compound & symmetry & system & method & result & experimental value \\
\hline
thallium protactinium sulfide (TlPaS₃) & No. 221 & gap: HSE06, wavelength: 589, thickness: 500 & r2SCAN+rVV10 with independent particles and HSE06's gap & high-frequency dielectric constant ε∞ in the independent-particle approximation 7.80 & - \\
intermetallic CsAu & No. 63 & - & DFT (r2SCAN) & magnetic moment per atom 0.00 μ_B/atom & - \\
tetragonal BiOI & No. 129 & - & r2SCAN+D4 & volume per atom 24.9 Å³ per atom & volume = 24.16 Å³/atom (diffraction) \\
titanium iridium boride (Ti₈Ir₃B₆) & No. 65 & - & DFT (r2SCAN) & volume per atom 11.7 Å³ per atom & - \\
RhH & Fm-3m & - & DFT (r2SCAN) & enthalpy of formation 0.05 eV/atom & - \\
calcium rhenium nitride (Ca₂ReN₃) & No. 15 & spin-unpolarized & DFT-PBE & volume per atom 20.5 Å³ per atom & - \\
Li₂Fe₃Ni₉BP₆ & No. 174 & - & DFT (r2SCAN) & volume per atom 11.4 Å³ per atom & - \\
intermetallic La₂Rh₂Bi & No. 194 & - & DFT (r2SCAN) & magnetic moment per atom 0.17 μ_B/atom & - \\
KRe₃O₂N₄ & No. 38 & - & r2SCAN+rVV10 & shear modulus 52 GPa; modulus of elasticity 135 GPa & - \\
mercury nickel tungsten oxide (Hg₂NiWO₆) & No. 149 & - & r2SCAN+U & enthalpy of formation -1.06 eV/atom & - \\
Cs2MgGe4 & P3m1 & - & DFT (r2SCAN) & volume per atom 41.4 Å³ per atom & - \\
NaBa2IO6 & Fm-3m & - & DFT (r2SCAN) & ion-clamped dielectric constant (r²SCAN) 3.41 & - \\
CHCl3 & Pnma & - & r2SCAN+D4 & crystal density 1.97 g/cc; E_hull (compound itself excluded from the hull) 59 meV atom⁻¹ & - \\
intermetallic LaCuGa₂ & No. 63 & spin-unpolarized & r2SCAN+rVV10 & volume per atom 19.3 Å³ per atom & - \\
lithium lanthanum carbide (Li₈LaC) & No. 12 & spin-unpolarized & DFT (r2SCAN) & volume per atom 21.4 Å³ per atom & - \\
iron cobalt ruthenium silicide (Fe₂Co₃RuSi₂) & No. 115 & - & r2SCAN+rVV10 & magnetic moment per atom 1.37 μ_B/atom & - \\
2H-WTe₂ & - & - & DFT-PBE & volume per atom 28.2 Å³ per atom & - \\
intermetallic CaIrBe & No. 74 & - & DFT (r2SCAN) & crystal density 8.37 g/cc; E_coh 4.66 eV/atom; electronic density of states at the Fermi level N(EF) 0.51 per eV per atom & - \\
Ca₃Cu₂O₄I₂ & No. 139 & - & r2SCAN+rVV10 & calculated smallest direct gap 0.74 eV & - \\
H₂SeCl₂O₄ & No. 8 & - & r2SCAN+D4 & crystal density 2.57 g/cc & - \\
CdZn(OH)₄ & No. 6 & - & r2SCAN+D4 & enthalpy of formation -1.20 eV/atom & - \\
AgNbO3 & R3c & - & r2SCANh & magnetic moment per atom 0.00 μ_B/atom & - \\
strontium iron titanium oxide (Sr₂FeTiO₆) & No. 225 & - & r2SCAN+U & magnetic moment per atom 0.00 μ_B/atom & - \\
aluminum titanium nitride (AlTi₃N₄) & No. 221 & - & DFT (r2SCAN) & magnetic moment per atom 0.00 μ_B/atom & - \\
Co2MnS4 & Imma & - & DFT-PBE & enthalpy of formation -0.49 eV/atom & - \\
Ca₃Sc₇Ge₄Si₄ & No. 1 & - & DFT-PBE & enthalpy of formation -0.75 eV/atom & - \\
Sr2Sb2O2Se3 & C2/c & start: r²SCAN & G0W0 from r2SCAN & smallest vertical quasi-particle gap at the G₀W₀ level with an r²SCAN reference 2.51 eV; minimum direct gap minus fundamental gap from G0W0 on top of r2SCAN 0.00 eV & Sr2Sb2O2Se3 (P21/c): band gap = 1.72 eV (powder, diffuse reflectance) \\
Hf₃O₂Se₂S₂ & No. 164 & - & r2SCAN+rVV10 & crystal density 7.50 g/cc; E_coh 6.50 eV/atom & - \\
lead chloride (PbCl₃) & No. 148 & - & DFT-PBE & magnetic moment per atom 0.00 μ_B/atom & - \\
SrAcNI2 & C2/m & - & hybrid DFT (HSE06) & calculated smallest direct gap 2.89 eV & - \\
thorium rhodium silicide (ThRh₂Si₂) & No. 139 & - & DFT (r2SCAN) & enthalpy of formation -1.14 eV/atom & - \\
TlCaF3 & R3m & - & hybrid DFT (HSE06) & volume per atom 18.2 Å³ per atom & - \\